DFT results

GGA-PBEsol run on tetragonal hafnium oxide, (100) slab, 5.4 Å film finished: calculated E_g = 2.56 eV; vs expt.: bulk HfO2 (phase not stated): band gap = 5.78 eV
r²SCAN run on sodium lanthanum zirconium oxide NaLaZr2O6 (Imm2, no. 44), neutral V(La), 40-atom cell, from the pure elements finished: formation energy = 12.82 eV
revPBE run on FeCo2Ni intermetallic (R3m, no. 160) finished: magnetic moment per atom = 1.61 μ_B/atom
DFT-LDA run on strontium palladium zinc silicide SrPdZnSi2 (I-4m2, no. 119), (100) slab, 8.5 Å film finished: density of states within about 0.2 eV of the Fermi energy = 0.421 states/eV per atom
GGA-PBE run on CdBiS2Br (C2/m, no. 12) finished: length of lattice vector a = 13.25 Å, b = 4.064 Å, cell length c = 9.672 Å, density = 5.938 g/cc, average nearest-neighbor distance = 2.659 Å, conventional unit cell angle β = 91.81 degrees; vs expt.: a = 12.977 Å (293.15 K, X-ray diffraction, on the paper's own axes)
HSE06+D3(BJ) run on AgGaSbCl (R3m, no. 160), (11-20) slab, 6.5 Å film finished: calculated direct band gap = 1.833 eV
GGA-PBEsol run on cesium triiodide (Pnma, no. 62), (010) slab, 6.8 Å film finished: surface energy γ = 0.06 J/m2
PET-OMat-S (machine-learned potential) run on hcp silver, (11-20) slab, 8.8 Å film finished: surface energy γ = 0.83 J/m2; vs expt.: Ag (Fm-3m): mean surface energy = 1.1 J/m² (at the melting point)
GGA-PBE run on In8PSb7 (P1), neutral Sb vacancy (site 5 of 7), 32-atom cell, from the pure elements (remark: doubtful: it includes the strain energy of another functional's geometry) finished: formation energy = 1.43 eV
PBEsol+D3(BJ) run on tetragonal silver indium sulfide, (110) slab, 8.2 Å film finished: EA = 4.70 eV
r²SCAN run on Na6SO5 (P3, no. 143) finished: conduction-band effective mass = 0.60 m₀
HSEsol run on ScInAl2O6 (R3), neutral Al vacancy (site 2 of 2), 40-atom cell finished: calculated widest band gap in the vicinity of the Fermi level = 3.614 eV, calculated energy separation between the highest filled and lowest empty states = 0.771 eV, net spin magnetization integrated over the cell = 3 μB, largest local spin magnetic moment μ_spin = 0.547 μB
PBE+D3(BJ) run on WSSe (Cm, no. 8) finished: length of lattice vector a = 12.68 Å, b = 3.220 Å, cell length c = 5.572 Å, density = 8.723 g/cc, average nearest-neighbor distance = 2.447 Å, conventional unit cell angle β = 99.17 degrees
GGA-PBE run on RuNi (R-3m), (11-20) surface, 9.2 Å film finished: surface energy γ = 2.52 J/m2
GFN1-xTB (tight binding) run on aluminum gallium arsenide Al2GaAs3 (Cc, no. 9) finished: V/N = 22.4 Å^3/atom
MACE-MPA-0+D3(BJ) (machine-learned potential) run on strontium zirconium tin oxide Sr2ZrSnO6 (I4/m, no. 87) finished: lowest Γ-point phonon frequency excluding acoustic modes (imaginary reported as negative) = -80.06 cm-1
PET-OMAD-S (machine-learned potential) run on In3AsSb2 (P3m1, no. 156), neutral V(Sb) (site 2 of 2), 24-atom cell, from the pure elements finished: formation energy = 2.05 eV
SevenNet-l3i5 (machine-learned potential) run on WMoGeSi3 (Amm2, no. 38), (010) slab, 9.1 Å film finished: surface energy γ = 1.51 J/m2
vdW-DF-cx run on silicon disulfide (P21/c, no. 14), B(Si), 1 in 12 finished: net spin magnetization integrated over the cell = 1 μB, largest local spin magnetic moment μ_spin = 0.270 μB
r²SCAN run on Pb4SSe3 (P4/mmm) finished: calculated widest band gap in the vicinity of the Fermi level = 0.596 eV, calculated energy separation between the highest filled and lowest empty states = 0.596 eV
GGA-PBEsol run on tantalum titanium carbide Ta2TiC3 (P-3m1, no. 164) finished: length of lattice vector a = 3.111 Å, cell length c = 7.597 Å
PBE+D3 run on alpha-cristobalite germanium dioxide, Sb(Ge), 1 in 8 finished: net spin magnetization integrated over the cell = 1 μB, largest local spin magnetic moment μ_spin = 0.181 μB
GGA-PBE run on ordered MnSi0.5Ge0.5 (P21, no. 4), (001) slab, 13.8 Å film finished: density of states within about 0.2 eV of the Fermi energy = 0.723 states/eV per atom, degree of spin polarisation around E_F = -28.45 %, largest local spin magnetic moment μ_spin = 2.739 μB
SevenNet-l3i5+D3(BJ) (machine-learned potential) run on rutile-type ZrO2 (P42/mnm), (001) surface, 6.5 Å film finished: surface energy γ = 1.60 J/m2; vs expt.: ZrO2 (monoclinic, P21/c): mean surface energy = 3.4 J/m² (surface enthalpy, anhydrous surface, averaged over facets, calorimetry on nanoparticles)
GGA-PBE run on ordered Cd0.5Hg0.5Te (Cm, no. 8), neutral V(Te) (site 5 of 6), 36-atom cell, from the pure elements (remark: doubtful: it includes the strain energy of another functional's geometry) finished: formation energy = 1.14 eV
PET-OMat-S (machine-learned potential) run on Ti4CN3 (C2/m, no. 12) finished: K_0 = 262 GPa
PET-OMat-S (machine-learned potential) run on In12P6As3Bi2Sb (P1, no. 1) finished: K_0 = 45 GPa
GGA-PBEsol run on ordered In0.5Ga0.5As (P3m1, no. 156), neutral V(As) (next to 1 Ga and 3 In), 36-atom cell, from the pure elements finished: formation energy = 1.72 eV
PBE+U run on MgZnSSe (P3m1, no. 156), (11-20) slab, 10.1 Å film finished: ionization energy = 6.08 eV
GGA-PBEsol run on aluminum gallium nitride Al5GaN6 (P31m, no. 157), (10-10) slab, 9.4 Å film finished: EA = 3.08 eV
HSE03 run on GeSiO4 (P2/c), (001) surface, 7.0 Å film finished: EA = 4.10 eV
GGA-PBE run on Zn5S3SeTe (Imm2, no. 44) (remark: without LO-TO splitting) finished: maximum zone-center phonon frequency (no LO-TO splitting) = 300 cm-1